Computed values

Cl18K2Nb5SrTa (P1) by HSE06 -> ΔHf -1.7 eV atom⁻¹
Lu2TlC (P63/mmc) by r2SCAN -> ΔHf -0.6 eV atom⁻¹
Ge6N11Y3 (P4bm) by r2SCAN+rVV10 -> ΔHf -0.7 eV atom⁻¹
AlN3SiSr (Cc) by r2SCAN -> ΔHf -1.5 eV atom⁻¹
Au12Bi16La11Zn (P1) by HSEsol -> ΔHf -0.9 eV atom⁻¹
Mo2NbO6 (P4_2nm) by r2SCAN+U+rVV10 -> ΔHf -2.4 eV atom⁻¹
CaMg8Cd3S12 (P1) by r2SCANh -> ΔHf -1.5 eV atom⁻¹
Ge3RhV12 (Fm-3) by r2SCAN -> ΔHf -0.4 eV atom⁻¹
GaMoN2 (P63mc) by r2SCAN -> ΔHf -0.2 eV atom⁻¹
hexagonal close-packed Tm, no spin by r2SCAN+D4 -> ΔHf 0.0 eV atom⁻¹
GaNdTe2 (P2_1/m) by r2SCAN+rVV10 -> ΔHf -1.2 eV atom⁻¹
IrMoO6 (P21/c) by r2SCAN -> ΔHf -1.3 eV atom⁻¹
Mg2Rh (I4/mmm) by r2SCAN+rVV10 -> ΔHf -0.4 eV atom⁻¹
diaspore-type GaHO2 by r2SCAN+rVV10 -> ΔHf -1.8 eV atom⁻¹; vs experimental value: formation enthalpy -705.1 kJ/mol, or -1.827 eV/atom (powder, from solubility measurements and heat-capacity entropy)
Sn7WO16 (R-3) by r2SCAN -> ΔHf -1.8 eV atom⁻¹
Ca3Ga3Rh (C2/m) by r2SCAN -> ΔHf -0.6 eV atom⁻¹
Ca8CdZnFe6Si16O48 (C2) by r2SCAN+U -> ΔHf -2.9 eV atom⁻¹
cotunnite (Cl2Pb) by r2SCAN+rVV10 -> ΔHf -1.5 eV atom⁻¹; vs experimental value: formation enthalpy -359.5 kJ/mol (at 298 K)
CuGe4Hf4 (C2/m) by r2SCAN -> ΔHf -0.6 eV atom⁻¹
GeNi2Sr (P6_3/mmc) by PBEsol -> ΔHf -0.4 eV atom⁻¹
AlPtSi (F-43m) by r2SCAN -> ΔHf -0.8 eV atom⁻¹
MoMnB2 (Pmmn), no spin by r2SCAN -> ΔHf -0.3 eV atom⁻¹
Ba2Ge2MnO7 (P-42_1m) by HSE06 -> ΔHf -2.3 eV atom⁻¹
Al2PdRu (P4/mmm) by r2SCAN -> ΔHf -0.9 eV atom⁻¹